Calculated properties

NiO [R3̄m]
functional: DD-PBE0
calculated band gap: 1.65 eV
lab value: band gap 3.5 eV (4 K, optical reflectivity)

Ag₃Cu₂ [Fmmm]
functional: hybrid DFT (HSE06)
calculated band gap: 0.00 eV

NS₂O [P1̄], at a pressure of 4 GPa
functional: rMS-RPBEl
calculated band gap: 1.69 eV

Cd₂GeSe₄ [I4̄2m]
functional: DFT (LDA)
calculated band gap: 1.16 eV

PbHg₂ZnTeS₃ [Pmm2]
functional: PBE0
calculated band gap: 2.40 eV

Ca₃Zn₃BiSb₂H₃ [R3]
functional: WC
calculated band gap: 0.82 eV

BaCdO₂ [P3₁21]
functional: DFT (LDA)
calculated band gap: 1.68 eV

Pb₂CdO₂Cl₂ [C2/m]
functional: hybrid DFT (HSE06)
calculated band gap: 3.35 eV

RbTlSb₂S₄ [C2]
functional: r²SCANh+SOC
calculated band gap: 1.99 eV

ReCoB₂ [Amm2]
functional: r²SCAN+rVV10
calculated band gap: 0.00 eV

Y₄Te₃Se₃S [C2]
functional: hybrid DFT (HSE06)
calculated band gap: 2.18 eV

TiNbO₄ [I4̄m2], uniaxially strained by +2% along [001]
functional: r²SCAN-L
calculated band gap: 0.00 eV

ordered Ge₀.₁Si₀.₉ [Imm2]
functional: hybrid DFT (HSE06)
calculated band gap: 1.10 eV

Ca₂CdSbBi [Cmc2₁]
functional: MS-B86bl
calculated band gap: 0.21 eV

BaTiAs₂O₈ [P3̄]
functional: DFT (r2SCAN)
calculated band gap: 3.30 eV

Li2TiN2 [P-3m1]
functional: hybrid DFT (HSE06)
calculated band gap: 1.90 eV

LaAu₄In₂ [I4/mmm]
functional: WC+SOC
calculated band gap: 0.00 eV

SrLaCo₂N₂ [P4̄m2]
functional: vdW-DF-cx
calculated band gap: 0.00 eV

CaBi2HfO6 [R3], -1.2% biaxial strain in the (0001) plane
functional: GW (G0W0@r²SCAN)
calculated band gap: 4.47 eV

CuAl [Pnma], with the lattice vectors of AuAl
functional: DFT-PBEsol
calculated band gap: 0.00 eV
lab value: unstrained CuAl (body-centered orthorhombic): band gap 0 eV (metallic, no gap)

CaAl₂C₂ [P3̄m1]
functional: r²SCAN+D3(BJ)
calculated band gap: 1.16 eV

SrTiP₂O₈ [C2/m]
functional: HSE12s
calculated band gap: 4.85 eV
lab value: SrTiP2O8 (phase not stated): optical gap 3.6 eV (UV absorption edge, UV-Vis absorption)

HfPt2S4Se2 [P-3m1], on the lattice of HfSn2S4Se2
functional: r²SCAN+rVV10
calculated band gap: 1.18 eV

CsMg₄PAs₂ [P4/mmm]
functional: DD-RSH-CAM
calculated band gap: 2.19 eV